With hybrid DFT (HSE06), we obtain for Mo4 S1 Se5 Te2 (space group P1, triclinic) a calculated widest gap near the Fermi level of 1.082 eV and a calculated gap between filled and empty levels of 1.082 eV.
Calculations on I1 O6 Pt1 Rb1 (space group P312, trigonal) with hybrid DFT (HSE06) yield a calculated widest gap near the Fermi level of 3.959 eV and a calculated gap between filled and empty levels of 3.959 eV.
Calculations on the neutral P vacancy (V_P) (site 3 of 3) in Ga8 N1 P7 (space group R3, rhombohedral) (32-atom supercell) with hybrid DFT (HSE06) yield a calculated widest gap near the Fermi level of 0.514 eV and a calculated gap between filled and empty levels of 0.000 eV.
Calculations on Ba1 F5 Ti1 (space group C2/c, monoclinic) with DFT (PBEsol) yield a calculated widest gap near the Fermi level of 5.208 eV and a calculated gap between filled and empty levels of 0.134 eV.
With AM05, we obtain for Au incorporated on the Cd sublattice (Au_Cd) (site 4 of 7) in Cd7 Se2 Te5 (space group R3m, rhombohedral) (1 out of 21) (remark: doubtful: the moment doesn't fit the electron count, so bands are partly filled on this k-mesh) a calculated widest gap near the Fermi level of 0.284 eV and a calculated gap between filled and empty levels of 0.000 eV. As measured, Cd7 Se2 Te5 (alloy, F-43m) has a band gap of 1.39 eV (film, 295 K, band-edge).
Calculations on In2S3 (space group Fddd) with hybrid DFT (HSE06) yield a calculated widest gap near the Fermi level of 1.851 eV and a calculated gap between filled and empty levels of 1.851 eV. In experiments on In2S3 (I41/amd), the band gap is 2.1 eV.
Calculations on Ga3Al4P4As3 (space group R3m) with evGW@r²SCAN yield a calculated widest gap near the Fermi level of 1.847 eV and a calculated gap between filled and empty levels of 1.847 eV.
Calculations on Ga substituting for Zn in Rb2MgZnF6 (space group P4/mmm) (1 in 4) with hybrid DFT (HSE06) yield a calculated widest gap near the Fermi level of 4.777 eV, a calculated gap between filled and empty levels of 1.548 eV, a net spin moment of the cell of 1 μB and a largest spin moment on one atom of 0.532 μB.
With DD-r²SCANH, we obtain for Zr substituting for Y in KYIn2Cl6 (space group R3) (1 in 4) (remark: doubtful) a calculated widest gap near the Fermi level of 3.233 eV.
With DD-r²SCANH, we obtain for ordered AlP0.25As0.75 (space group Pm, monoclinic) a calculated widest gap near the Fermi level of 2.530 eV and a calculated gap between filled and empty levels of 2.530 eV.
With rVV10, we obtain for a neutral Sn-on-Cd antisite (Sn_Cd) in Br6 Cd2 Sn1 (space group C2/m, monoclinic) (36-atom supercell) a calculated widest gap near the Fermi level of 1.955 eV and a calculated gap between filled and empty levels of 1.955 eV.
Calculations on Al2 Ga1 Sb3 (space group P2, monoclinic) with HSEsol yield a calculated widest gap near the Fermi level of 1.197 eV and a calculated gap between filled and empty levels of 1.197 eV.
Calculations on Cl incorporated on the F sublattice (Cl_F) (site 2 of 5) in B1 C2 Cs1 F8 (space group P21/m, monoclinic) (1 out of 16) with hybrid DFT (HSE06) yield a calculated widest gap near the Fermi level of 7.855 eV and a calculated gap between filled and empty levels of 7.855 eV.
Calculations on H2 O13 Ti6 (space group C2/m, monoclinic) with DFT (r2SCAN) yield a calculated widest gap near the Fermi level of 3.425 eV and a calculated gap between filled and empty levels of 3.425 eV.
Calculations on delafossite silver aluminum oxide (space group R-3m, rhombohedral) with hybrid DFT (HSE06) yield a calculated widest gap near the Fermi level of 2.848 eV and a calculated gap between filled and empty levels of 2.848 eV. In the lab, it shows a band gap of 3.2 eV (3-layer polytype, powder, diffuse reflectance).
With hybrid DFT (HSE06), we obtain for Ge incorporated on the Mg sublattice (Ge_Mg) in magnesium metasilicate perovskite (1 out of 8) a calculated widest gap near the Fermi level of 5.201 eV and a calculated gap between filled and empty levels of 5.201 eV. Experimentally, undoped MgSiO3 (enstatite, Pbca) has a band gap of 8.8 eV (300 K, normal-incidence specular reflectance).
With hybrid DFT (HSE06), we obtain for Hg incorporated on the Zn sublattice (Hg_Zn) (site 2 of 3) in Cd2 Mg3 Se8 Zn3 (space group Pm, monoclinic) (1 out of 6) a calculated widest gap near the Fermi level of 2.117 eV and a calculated gap between filled and empty levels of 2.117 eV.
With hybrid DFT (HSE06), we obtain for Ba4 Ga1 O8 Ta1 (space group Cmmm, orthorhombic) a calculated widest gap near the Fermi level of 4.850 eV and a calculated gap between filled and empty levels of 4.850 eV.
Calculations on ordered LiCl0.75Br0.25 (space group Pm-3m, cubic) with DFT (r2SCAN) yield a calculated widest gap near the Fermi level of 7.009 eV and a calculated gap between filled and empty levels of 7.009 eV.
Calculations on a neutral Se-on-S antisite (site 3 of 3) in W3MoS6Se2 (space group P-6m2) (36-atom cell) with mTASK yield a calculated widest gap near the Fermi level of 0.376 eV and a calculated gap between filled and empty levels of 0.376 eV.
With hybrid DFT (HSE06), we obtain for Bi incorporated on the Mn sublattice (Bi_Mn) in Cl6 Cs1 La1 Mn1 (space group P312, trigonal) (1 out of 6) a calculated widest gap near the Fermi level of 2.828 eV, a calculated gap between filled and empty levels of 0.897 eV, a net spin moment of the cell of 26 μB and a largest spin moment on one atom of 4.581 μB.
Calculations on Sb incorporated on the As sublattice (Sb_As) in As1 Ga3 In1 P3 (space group R3m, rhombohedral) (1 out of 4) with MN15 yield a calculated widest gap near the Fermi level of 2.098 eV and a calculated gap between filled and empty levels of 2.098 eV.
Calculations on ordered WS0.5Se1.5 (space group Imm2, orthorhombic) with DFT (r2SCAN) yield a calculated widest gap near the Fermi level of 1.131 eV and a calculated gap between filled and empty levels of 1.131 eV.
Calculations on stannite CZGS (space group I-42m, tetragonal) with SG4 yield a calculated widest gap near the Fermi level of 0.491 eV and a calculated gap between filled and empty levels of 0.491 eV. When it is measured, the band gap is 2.25 eV (stannite, 300 K, direct).
With hybrid DFT (HSE06), we obtain for Au incorporated on the Ti sublattice (Au_Ti) in antiferrodistortive strontium titanium oxide (1 out of 8) a calculated widest gap near the Fermi level of 0.893 eV and a calculated gap between filled and empty levels of 0.000 eV. When undoped SrTiO3 (perovskite, I4/mcm) is measured, the band gap is 3.26 eV (single crystal, 3 K, optical absorption).
With hybrid DFT (HSE06), we obtain for rubidium hexachlorotellurate (Rb2TeCl6) (space group I4/m, tetragonal) a calculated widest gap near the Fermi level of 3.378 eV and a calculated gap between filled and empty levels of 3.378 eV. Measurements on Rb2TeCl6 (Fm-3m) find an optical gap of 2.38 eV (300 K, diffuse reflectance).
With hybrid DFT (HSE06), we obtain for Cd2 S1 Se2 Zn1 (space group Cmc21, orthorhombic) a calculated widest gap near the Fermi level of 1.984 eV and a calculated gap between filled and empty levels of 1.984 eV.
With hybrid DFT (HSE06), we obtain for K2P3 (space group Fmmm) a calculated widest gap near the Fermi level of 1.333 eV and a calculated gap between filled and empty levels of 1.333 eV.
With vdW-DF2, we obtain for Cu incorporated on the Mn sublattice (Cu_Mn) in F2 Mn1 Sr2 Te2 (space group P-4m2, tetragonal) (1 out of 4) (remark: doubtful: the moment doesn't fit the electron count, so bands are partly filled on this k-mesh) a calculated widest gap near the Fermi level of 1.045 eV and a calculated gap between filled and empty levels of 0.000 eV.
With MS0, we obtain for a neutral Ga-on-La antisite in LaGaSe2 (space group Pm) (24-atom cell) a calculated widest gap near the Fermi level of 0.625 eV and a calculated gap between filled and empty levels of 0.000 eV.
With BEEF-vdW, we obtain for Cu substituting for Cd in CdSnGe2O7 (space group Imma) (1 in 4) (remark: doubtful: the cell's symmetry or starting geometry may have kept it from a lower structure) a calculated widest gap near the Fermi level of 0.310 eV and a calculated gap between filled and empty levels of 0.310 eV.
Calculations on the neutral B vacancy (V_B) (3-fold site) in B2 Ca1 S4 (space group Cc, monoclinic) (42-atom supercell) with hybrid DFT (HSE06) yield a calculated widest gap near the Fermi level of 1.401 eV, a calculated gap between filled and empty levels of 1.309 eV and a net spin moment of the cell of 1 μB.